Computed values

Task: estimate the HSE result for tetragonal VZrSb in #139.
Answer: calculated VBM–CBM gap 0.0 eV

Q: What does r²SCANh give for rhombohedral NbRbO3 in #160?
A: The calculated VBM–CBM gap is 3.8 eV.

Task: estimate the HSE result for In4NAs3 in P3m1 (at 1.5 GPa).
Answer: calculated VBM–CBM gap 0.0 eV

Task: estimate the rVV10 result for rhombohedral GaZn3InSe6 in #160.
Answer: calculated VBM–CBM gap 0.0 eV

Q: What does HSE give for rhombohedral Al4C3 (+1.5% (11-20) biaxial strain, out-of-plane dimension fixed)?
A: The calculated VBM–CBM gap is 2.1 eV.
When unstrained Al4C3 (R-3m) is measured, the band gap is 2.3 eV (single crystal, optical absorption).

Task: estimate the B1WC result for orthorhombic ordered Ge0.5Si0.5O2 in #65 (6 GPa).
Answer: calculated VBM–CBM gap 5.2 eV

Q: What does HSE06+D3 give for monoclinic C2BiO3 in #12 (-0.8% biaxial strain parallel to (100))?
A: The calculated VBM–CBM gap is 3.5 eV.

Q: What does HSE give for YScAg3 in Cmcm?
A: The calculated VBM–CBM gap is 0.0 eV.

Task: estimate the AM05 result for cubic Fe4RuV in #216 (lattice parameters set to TaRuFe4 values) (remark: doubtful).
Answer: calculated VBM–CBM gap 0.0 eV

Q: What does r²SCAN give for orthorhombic CuSrO2 in #65?
A: The calculated VBM–CBM gap is 0.0 eV.
As measured, CuSrO2 (phase not stated) has an optical gap of 1.8 eV.

Task: estimate the DSH result for cubic TaAlO4 in #216 (lattice parameters set to GaTaO4 values).
Answer: calculated VBM–CBM gap 9.5 eV

Task: estimate the HSE result for MgF2 in Pa-3 (at 8 GPa).
Answer: calculated VBM–CBM gap 9.9 eV
Experimentally, MgF2 (P42/mnm) at ambient pressure has a band gap of 12.4 eV (reflectance).

Q: What does rVV10 give for Sn3Te4 in R-3m?
A: The calculated VBM–CBM gap is 0.0 eV.

Q: What does r²SCAN give for trigonal W2InKO8 in #164?
A: The calculated VBM–CBM gap is 5.2 eV.

Q: What does r²SCAN give for orthorhombic Cs3FrBr4 in #65?
A: The calculated VBM–CBM gap is 4.8 eV.

Task: estimate the HISS result for Hf2TiN in Cmmm.
Answer: calculated VBM–CBM gap 0.0 eV

Task: estimate the GGA-PBEsol result for monoclinic K3CsFr2Br6 in #12.
Answer: calculated VBM–CBM gap 4.0 eV

Task: estimate the HSE result for tetragonal ordered Mg0.5Zn0.5O in #123 (under uniaxial strain of -1.5% in the [110] direction).
Answer: calculated VBM–CBM gap 3.4 eV
In the lab, Mg0.5Zn0.5O (alloy) shows a band gap of 4.5 eV (film).

Q: What does HSE give for tetragonal NaO in #136?
A: The calculated VBM–CBM gap is 4.0 eV.

Task: estimate the SOGGA11 result for orthorhombic ordered Ge0.75Si0.25 in #51.
Answer: calculated VBM–CBM gap 0.0 eV

Task: estimate the GGA-PBEsol result for trigonal AlGa7N4P4 in #156.
Answer: calculated VBM–CBM gap 0.0 eV

Task: estimate the DD-RSH-CAM result for Hf2La2O7 pyrochlore.
Answer: calculated VBM–CBM gap 7.3 eV
In the lab, Hf2La2O7 (pyrochlore, Fd-3m) shows an optical gap of 5.55 eV (film, indirect, annealed at 950 C, transmittance Tauc plot).

Task: estimate the r²SCAN+D3(BJ)-ATM result for tetragonal ordered In0.8Al0.2N in #119.
Answer: calculated VBM–CBM gap 0.4 eV

Q: What does HSE give for zircon-type VScO4?
A: The calculated VBM–CBM gap is 4.1 eV.
In the lab, it shows an optical gap of 3.49 eV (77 K, lowest band of the luminescence excitation spectrum).

Q: What does r²SCAN give for Ga5PAsSb3 in R3m (+1.6% biaxial strain in the (10-10) plane, other dimensions held)?
A: The calculated VBM–CBM gap is 0.0 eV.

Q: What does HISS give for monoclinic Si3CN4 in #6?
A: The calculated VBM–CBM gap is 2.6 eV.

Task: estimate the DFT-LDA result for Ti2Au2C in R-3m.
Answer: calculated VBM–CBM gap 0.0 eV

Q: What does HSE give for triclinic In4S2Te3Se in #1 (-2% biaxial strain parallel to (010))?
A: The calculated VBM–CBM gap is 1.8 eV.

Q: What does GW (G0W0@PBEsol) give for Mg2GeO4 in Imma?
A: The calculated VBM–CBM gap is 5.7 eV.
Experimentally, Mg2GeO4 (spinel, Fd-3m) has an optical gap of 5.1 eV (film, spectroscopic ellipsometry).

Task: estimate the HSEsol result for tetragonal Nb2S in #129 (under uniaxial strain of +2% in the [110] direction).
Answer: calculated VBM–CBM gap 0.0 eV

Task: estimate the HSE result for cubic Mg2Si in #225 (under uniaxial strain of -2.4% in the [001] direction).
Answer: calculated VBM–CBM gap 0.4 eV
When unstrained Mg2Si (Fm-3m) is measured, the band gap is 0.8 eV (approximate value).

Task: estimate the rMS-RPBEl result for trigonal In2Au3Mg in #164.
Answer: calculated VBM–CBM gap 0.0 eV